ZnNa2Se2 (Ibam, orthorhombic) by HSE06 => calculated least direct gap 2.88 eV, calculated band gap with spin-orbit coupling 2.75 eV, calculated least direct gap with spin-orbit coupling 2.75 eV; vs experiment: band gap 2.9 eV (powder, diffuse reflectance)
AcAgF4 (P4/mmm) by HSE06 => calculated least direct gap 4.64 eV, calculated band gap with spin-orbit coupling 4.46 eV, calculated least direct gap with spin-orbit coupling 4.48 eV